DFT results

PET-OMAD-S (machine-learned potential) run on Sc6SnB2Sb in P4/mmm finished: C44 = 60.27 GPa
GFN1-xTB (tight binding) run on In2PAs in P-4m2 finished: C44 = 23.96 GPa, Poisson's ratio (Hill) = 0.357, empirical Vickers hardness estimate = 2.879 GPa, polycrystalline P-wave velocity = 4.092 km s⁻¹, vt (polycrystal) = 1.931 km s⁻¹, Debye temperature (elastic) = 215.0 K
PET-MAD-S 1.6 (machine-learned potential) run on PbSi5C6 in P3m1 finished: C44 = 110.6 GPa
SevenNet-0 (machine-learned potential) run on ZrNbO4 in P-4m2 finished: C44 = 21.46 GPa, Poisson's ratio (Hill) = 0.351, polycrystalline P-wave velocity = 5.748 km s⁻¹, vt (polycrystal) = 2.756 km s⁻¹, Debye temperature (elastic) = 409.9 K
SevenNet-l3i5 (machine-learned potential) run on HfTaC2 in P4/mmm, on the lattice of VTaC2 finished: C44 = 156.6 GPa
SevenNet-0 (machine-learned potential) run on K2PtC2 in P-3m1 finished: C44 = 5.34 GPa, Poisson's ratio (Hill) = 0.305
PET-MAD-S 1.6 (machine-learned potential) run on In2AlBi3 in P3m1 finished: C44 = 17.79 GPa
GGA-PBEsol run on Ca2LaRuO6 in R-3, on the lattice of Ba2LaRuO6 finished: C44 = 46.07 GPa, maximum local spin moment = 1.557 μB, Poisson's ratio (Hill) = 0.220, polycrystalline P-wave velocity = 5.496 km s⁻¹, vt (polycrystal) = 3.294 km s⁻¹, Debye temperature (elastic) = 436.8 K
SevenNet-0 (machine-learned potential) run on Hf8C5 in R-3m finished: C44 = 71.63 GPa
r2SCAN+rVV10 run on tungsten finished: C44 = 150.0 GPa, Poisson's ratio (Hill) = 0.291, polycrystalline P-wave velocity = 5.322 km s⁻¹, vt (polycrystal) = 2.888 km s⁻¹, Debye temperature (elastic) = 383.4 K; vs experimental value: C44 = 151 GPa (bcc, single crystal, 298 K), Poisson's ratio = 0.278 (treated as isotropic solid), longitudinal speed of sound = 5.15 km/s, transverse speed of sound = 2.89 km/s (ultrasonic), Debye temperature = 310 K (3-layer polytype, calorimetric, Debye curve fitted where Cm = half of 3R)
PET-MAD-S 1.6 (machine-learned potential) run on InAl2P2Sb in P3m1 finished: C44 = 24.51 GPa, Poisson's ratio (Hill) = 0.295, empirical Vickers hardness estimate = 4.559 GPa, polycrystalline P-wave velocity = 5.160 km s⁻¹, vt (polycrystal) = 2.782 km s⁻¹, Debye temperature (elastic) = 316.2 K
PET-OMat-S (machine-learned potential) run on AgNiAsCl in R3m finished: C44 = 9.97 GPa, Poisson's ratio (Hill) = 0.400, polycrystalline P-wave velocity = 3.555 km s⁻¹, vt (polycrystal) = 1.454 km s⁻¹, Debye temperature (elastic) = 185.2 K
PET-MAD-S 1.6 (machine-learned potential) run on Tl3SbTe3 in R3m finished: C44 = 5.54 GPa, Poisson's ratio (Hill) = 0.353, polycrystalline P-wave velocity = 1.774 km s⁻¹, vt (polycrystal) = 0.846 km s⁻¹, Debye temperature (elastic) = 84.87 K
MACE-MPA-0 (machine-learned potential) run on Hf4ZrN5 in R-3m finished: C44 = 147.8 GPa, Poisson's ratio (Hill) = 0.296, polycrystalline P-wave velocity = 5.989 km s⁻¹, vt (polycrystal) = 3.226 km s⁻¹, Debye temperature (elastic) = 471.4 K
GGA-PBE run on wurtzite indium antimonide (remark: doubtful) finished: C44 = 15.29 GPa, Poisson's ratio (Hill) = 0.289, empirical Vickers hardness estimate = 2.706 GPa, polycrystalline P-wave velocity = 3.350 km s⁻¹, vt (polycrystal) = 1.825 km s⁻¹, Debye temperature (elastic) = 182.7 K; vs experimental value: InSb (F-43m): Poisson's ratio = 0.298 (isotropic average of measured elastic constants), longitudinal speed of sound = 3.7 km/s, transverse speed of sound = 1.91 km/s (293 K); InSb (phase not stated): Debye temperature = 205 K (listed as high-temperature value); InSb (zincblende, F-43m): Knoop hardness = 223 kgf/mm² (300 K)
SevenNet-0 (machine-learned potential) run on YNi4Al in P-6m2 finished: C44 = 66.74 GPa
MACE-MPA-0 (machine-learned potential) run on Pb2BiTaO6 in R-3 finished: C44 = 41.52 GPa, Poisson's ratio (Hill) = 0.345, polycrystalline P-wave velocity = 3.919 km s⁻¹, vt (polycrystal) = 1.909 km s⁻¹, Debye temperature (elastic) = 255.4 K
PET-MAD-S 1.6+D3(BJ) (machine-learned potential) run on Hg4Zn4S3Te5 in P3m1 finished: C44 = 15.58 GPa, Poisson's ratio (Hill) = 0.343, polycrystalline P-wave velocity = 3.329 km s⁻¹, vt (polycrystal) = 1.629 km s⁻¹, Debye temperature (elastic) = 179.9 K
GGA-PBE run on MgCdNF in P3m1 finished: C44 = 21.08 GPa, Poisson's ratio (Hill) = 0.361, polycrystalline P-wave velocity = 4.698 km s⁻¹, vt (polycrystal) = 2.190 km s⁻¹, Debye temperature (elastic) = 290.2 K
r²SCAN run on InGa2Sb3 in P3m1 finished: C44 = 25.78 GPa, Poisson's ratio (Hill) = 0.259, empirical Vickers hardness estimate = 4.250 GPa, polycrystalline P-wave velocity = 3.939 km s⁻¹, vt (polycrystal) = 2.247 km s⁻¹, Debye temperature (elastic) = 237.3 K
GGA-PBEsol run on thorium monocarbide in Fm-3m, on the lattice of ThN finished: C44 = 70.54 GPa, Poisson's ratio (Hill) = 0.314, polycrystalline P-wave velocity = 4.963 km s⁻¹, vt (polycrystal) = 2.587 km s⁻¹, Debye temperature (elastic) = 336.2 K; vs experimental value: unstrained ThC (Fm-3m): Debye temperature = 262 K (calorimetric, heat capacity)
MACE-MPA-0 (machine-learned potential) run on Zr2MnCoSe2 in R3m finished: C44 = 34.71 GPa
SevenNet-0 (machine-learned potential) run on Hf2VCN2 in P-3m1 finished: C44 = 65.08 GPa, Poisson's ratio (Hill) = 0.394, polycrystalline P-wave velocity = 5.784 km s⁻¹, vt (polycrystal) = 2.421 km s⁻¹, Debye temperature (elastic) = 365.2 K
SevenNet-l3i5 (machine-learned potential) run on Al3PAs2 in P3m1 finished: C44 = 29.74 GPa